DFT results

- AgH in P6₃mc, No. 186: PBEsol density 8.334 g/cm³, mean distance to the nearest neighbour 1.916 Å, lattice constant a 3.149 Å, lattice constant c 5.052 Å, mean distance from the Ag site to its 4 nearest neighbours 1.917 Å
- ordered HfS₀.₅SeTe₀.₅ in P3m1, No. 156, ordering with P3m1 symmetry, 10% of pairs unlike: PBE+D3(BJ) density 7.590 g/cm³, mean distance to the nearest neighbour 2.655 Å, lattice constant a 3.718 Å, lattice constant c 24.66 Å
- Ba₄TlCdSn₂ in R-3m, No. 166: PBE density 5.927 g/cm³, mean distance to the nearest neighbour 3.670 Å, lattice constant a 6.022 Å, lattice constant c 29.54 Å, mean distance from the Tl site to its 8 nearest neighbours 3.706 Å
- In2Al2Sb3As in R3m: PBE density 4.770 g/cm³, mean distance to the nearest neighbour 2.674 Å, lattice constant a 4.469 Å, lattice constant c 43.70 Å, mean distance from the In site to its 4 nearest neighbours 2.784 Å
- Mo₂Cr₂CN₃ in P-6m2, No. 187, ordering with P-6m2 symmetry, 15% of pairs unlike: PBEsol density 8.058 g/cm³, mean distance to the nearest neighbour 2.070 Å, lattice constant a 2.794 Å, lattice constant c 21.34 Å
- LiAsF₆ in R-3, No. 148: PBE density 3.177 g/cm³, mean distance to the nearest neighbour 1.810 Å, lattice constant a 5.166 Å, lattice constant c 13.29 Å, mean distance from the As site to its 6 nearest neighbours 1.772 Å; vs experimental value: a = 5.016, c = 13.028 Å (powder XRD)
- LiPd2Si in Fm-3m: r²SCAN density 7.998 g/cm³, mean distance to the nearest neighbour 2.557 Å, lattice constant a 5.904 Å, mean distance from the Si site to its 8 nearest neighbours 2.557 Å; vs experimental value: a = 5.906 Å (Heusler L21, 300 K, powder XRD)
- WTiC₂ in P3m1, No. 156: PBEsol density 8.880 g/cm³, mean distance to the nearest neighbour 2.030 Å, lattice constant a 3.519 Å, lattice constant c 13.38 Å, mean distance from the Ti site to its 4 nearest neighbours 2.073 Å
- beta-Nb2N in P-31m: PBEsol density 8.397 g/cm³, mean distance to the nearest neighbour 2.145 Å, lattice constant a 5.259 Å, lattice constant c 4.950 Å, mean distance from the Nb site to its 3 nearest neighbours 2.147 Å; vs experimental value: a = 5.267, c = 4.988 Å (β); Nb2N (phase not stated): density = 8.231 g/cm³ (X-ray density)
- ordered Cd₀.₇₅Zn₀.₂₅S in Cm, No. 8: PBE density 4.523 g/cm³, mean distance to the nearest neighbour 2.469 Å, lattice constant a 15.17 Å, lattice constant b 4.087 Å, lattice constant c 14.22 Å, β of the conventional cell 117.9 °
- CdPbSi₂O₇ in C2, No. 5: PBEsol density 5.830 g/cm³, mean distance to the nearest neighbour 1.736 Å, lattice constant a 6.845 Å, lattice constant b 8.766 Å, lattice constant c 4.739 Å, β of the conventional cell 102.3 °
- NbP in Fm-3m, No. 225: PBE density 6.318 g/cm³, mean distance to the nearest neighbour 2.534 Å, lattice constant a 5.069 Å, shortest distance from Nb to another atom 2.534 Å; vs experimental value: NbP (tetragonal, I41md): density = 6.5 g/cm³ (298 K)